Task: estimate the PBEsol+D3(BJ) result for ordered W0.5Mo0.5Te2 (space group P-6m2, hexagonal).
Answer: K0 65 GPa

Task: estimate the PBEsol result for Ba2ZrGeO6 (space group Amm2, orthorhombic) (cell parameters taken from Pb2ZrGeO6).
Answer: effective mass of electrons 0.40 m_e

Q: What does PBE give for ordered CuCl0.5Br0.5 (space group P3m1, trigonal) (+0.8% biaxial strain parallel to (0001))?
A: The lattice strain perpendicular to the (0001) planes is -0.726 %.

Task: estimate the PBE result for an isolated sheet of CrCl3 (cell parameters taken from CrBr3).
Answer: maximum site-projected spin moment 2.734 Bohr magnetons

Q: What does LDA give for ZrSiO4 (space group F-43m, cubic) (-1.5% biaxial strain parallel to (110))?
A: The mean atomic volume is 23 Å³/atom.
Experimentally, unstrained ZrSiO4 (I41/amd) has a volume of 10.90 Å³/atom (diffraction).

Task: estimate the PBEsol result for TiNbN2 (space group P4/mmm) (on the lattice of HfNbN2).
Answer: DOS near EF (about ±0.2 eV) 0.521 states/eV per atom and mean Fermi velocity ⟨vF⟩ 7.150 10⁵ m/s

Q: What does PBE0 give for wurtzite BP (space group P63mc, hexagonal)?
A: The theoretical min. direct gap is 4.383 eV.
Measurements on BP (F-43m) find a smallest direct gap of 4.25 eV (film, photo- and electroreflectance).

Q: What does SevenNet-l3i5 (machine-learned potential) give for La2RuBiO6 (space group Fm-3m, cubic)?
A: The E_form is -1.8 eV per atom.

Q: What does PBEsol give for VGe3 (space group Pm-3n, cubic)?
A: The lattice constant a is 5.009 Å, the ρ_calc is 7.106 g/cc and the nearest-neighbor distance averaged over all atoms is 2.578 Å.

Q: What does PBE give for alabandite (MnS) (remark: not the ground state)?
A: The K0 is 53 GPa.
In experiments on it, the bulk modulus is 72 GPa (alabandite, powder, isothermal, static compression).

Task: estimate the SevenNet-l3i5 (machine-learned potential) result for Mg2Al5 (space group I4/mmm, tetragonal).
Answer: second-order elastic constant C44 7.84 GPa

Task: estimate the PBEsol result for Sr3Zr3In2N2 (space group P-4m2) (+2.4% biaxial strain in the (001) plane, other dimensions held).
Answer: nearest-neighbor distance averaged over all atoms 2.551 Å, shortest bond length from In to its first coordination sphere 3.244 Å and maximum first-shell bond length around indium 3.604 Å